DFT results

La0.25Y0.75VO4 (I41/amd), random substitutional alloy by hybrid DFT (HSE06) -> theoretical E_g 4.50 eV
monoclinic silicon arsenide, tellurium incorporated on the arsenic sublattice (Te_As), 4i site at (0.04, 0, 0.32) by hybrid DFT (HSE06) -> (+/-) level relative to the valence band maximum 1.30 eV, (+/-) level's depth below the conduction band minimum 0.22 eV
MoSeS (P63/mmc), random substitutional alloy by hybrid DFT (HSE06) -> theoretical E_g (with SOC) 1.44 eV, theoretical minimum direct band gap 1.92 eV, theoretical bowing parameter b of the energy gap -0.02 eV; vs experiment: MoSeS (P3m1): optical gap 1.78 eV (film, 1 layer, 0 K, photoluminescence of the neutral exciton)
monoclinic gallium oxide, complex formed by nitrogen incorporated on the oxygen sublattice and the gallium self-interstitial (N_O–Ga_i) by hybrid DFT (HSE06) -> (2+/0) level relative to the valence band maximum 4.15 eV, (2+/0) level's depth below the conduction band minimum 0.03 eV